{"formula": "In2AgAsSe2", "sg": "#119", "xc": "r²SCAN", "modulus of rigidity [GPa]": 17, "Young's modulus (Y) [GPa]": 47}
{"formula": "KTe2F9", "sg": "#2", "xc": "r2SCAN+rVV10", "modulus of rigidity [GPa]": 12, "Young's modulus (Y) [GPa]": 30}
{"formula": "Ca2Au6Sb (calcium gold antimonide)", "sg": "#164", "xc": "r²SCAN", "modulus of rigidity [GPa]": 15, "Young's modulus (Y) [GPa]": 43}
{"formula": "Ag4TeSe5", "sg": "#87", "xc": "r²SCAN", "modulus of rigidity [GPa]": 22, "Young's modulus (Y) [GPa]": 61}
{"formula": "TiTaRu2", "sg": "Fm-3m", "xc": "r²SCAN", "modulus of rigidity [GPa]": 94, "Young's modulus (Y) [GPa]": 250}
{"formula": "NaCl-type ThC", "xc": "r²SCAN", "modulus of rigidity [GPa]": 78, "Young's modulus (Y) [GPa]": 196}
{"formula": "PbZnIn2O6 (lead zinc indium oxide)", "sg": "#146", "xc": "r²SCAN", "modulus of rigidity [GPa]": 58, "Young's modulus (Y) [GPa]": 155}
{"formula": "IrPt8Ga7Sn8 intermetallic", "sg": "#216", "xc": "r²SCAN", "modulus of rigidity [GPa]": 21, "Young's modulus (Y) [GPa]": 60}
{"formula": "MgGa2SnN4", "sg": "Pc", "xc": "r²SCAN", "modulus of rigidity [GPa]": 86, "Young's modulus (Y) [GPa]": 220}
{"formula": "Al2Se3 (aluminum selenide)", "sg": "#166", "xc": "r2SCAN+D4", "modulus of rigidity [GPa]": 24, "Young's modulus (Y) [GPa]": 60}
{"formula": "HfMnSi2", "sg": "Pbam", "xc": "r²SCAN", "modulus of rigidity [GPa]": 120, "Young's modulus (Y) [GPa]": 284}
{"formula": "anti-CdCl2-type Y2C", "xc": "r2SCAN+D4", "modulus of rigidity [GPa]": 33, "Young's modulus (Y) [GPa]": 85}
{"formula": "Sc16Cu32Ga15As (scandium copper gallium arsenide)", "sg": "#229", "xc": "r²SCAN", "modulus of rigidity [GPa]": 40, "Young's modulus (Y) [GPa]": 108}
{"formula": "NdCu4Ag intermetallic", "sg": "#216", "xc": "r²SCAN", "modulus of rigidity [GPa]": 37, "Young's modulus (Y) [GPa]": 100}
{"formula": "Fe3BO6", "sg": "#62", "xc": "r2SCAN+U", "modulus of rigidity [GPa]": 94, "Young's modulus (Y) [GPa]": 244}
{"formula": "Nb4Re", "sg": "R-3m", "xc": "r²SCAN", "modulus of rigidity [GPa]": 69, "Young's modulus (Y) [GPa]": 186}
{"formula": "MnNi4", "sg": "I4/m", "xc": "r2SCAN+rVV10", "modulus of rigidity [GPa]": 94, "Young's modulus (Y) [GPa]": 243, "experiment": "MnNi4 (alloy, Fm-3m): Young's modulus = 191 GPa (nanoindentation)"}
{"formula": "AgKTeS3", "sg": "#14", "xc": "r2SCAN+rVV10", "modulus of rigidity [GPa]": 11, "Young's modulus (Y) [GPa]": 29}
{"formula": "Mn3B2 (manganese boride)", "sg": "#127", "xc": "r²SCAN", "modulus of rigidity [GPa]": 173, "Young's modulus (Y) [GPa]": 421}
{"formula": "Sc2Au2Sn", "sg": "P4/mbm", "xc": "r2SCAN+rVV10", "modulus of rigidity [GPa]": 48, "Young's modulus (Y) [GPa]": 125}
{"formula": "In2CdGeAs4", "sg": "#121", "xc": "r²SCAN", "modulus of rigidity [GPa]": 30, "Young's modulus (Y) [GPa]": 76}
{"formula": "KTP-type AgTiO5P", "xc": "r²SCAN", "modulus of rigidity [GPa]": 46, "Young's modulus (Y) [GPa]": 116}
{"formula": "Bi4Te5S", "sg": "Cm", "xc": "r2SCAN+D4", "modulus of rigidity [GPa]": 17, "Young's modulus (Y) [GPa]": 41}
{"formula": "Ti10Si3As3", "sg": "#189", "xc": "r²SCAN", "modulus of rigidity [GPa]": 74, "Young's modulus (Y) [GPa]": 188}
{"formula": "Sc6Zr2N (scandium zirconium nitride)", "sg": "#15", "xc": "r²SCAN", "modulus of rigidity [GPa]": 43, "Young's modulus (Y) [GPa]": 108}
{"formula": "Ca3MgSn2O8", "sg": "C2/c", "xc": "r²SCAN", "modulus of rigidity [GPa]": 53, "Young's modulus (Y) [GPa]": 139}
{"formula": "Ti2Ta3W intermetallic", "sg": "#2", "xc": "r²SCAN", "modulus of rigidity [GPa]": 69, "Young's modulus (Y) [GPa]": 184}
{"formula": "Zr9C4O2", "sg": "#165", "xc": "r²SCAN", "modulus of rigidity [GPa]": 79, "Young's modulus (Y) [GPa]": 206}
{"formula": "Ni5Be4Zn intermetallic", "sg": "#123", "xc": "r²SCAN", "modulus of rigidity [GPa]": 112, "Young's modulus (Y) [GPa]": 281}
{"formula": "Ti2CH", "sg": "#166", "xc": "r²SCAN", "modulus of rigidity [GPa]": 62, "Young's modulus (Y) [GPa]": 165}
{"formula": "Zr3TaN4 (zirconium tantalum nitride)", "sg": "#166", "xc": "r²SCAN", "modulus of rigidity [GPa]": 159, "Young's modulus (Y) [GPa]": 402}
{"formula": "Nb4ZnGaC2 (niobium zinc gallium carbide)", "sg": "#187", "xc": "r²SCAN", "modulus of rigidity [GPa]": 105, "Young's modulus (Y) [GPa]": 263}